| Formula | Space group | Method | Atomic volume [A^3/atom] | measured |
|---|---|---|---|---|
| Mn3B4 | Immm | HSE06+D3 | 8 | volume 8.24 Å³/atom (diffraction) |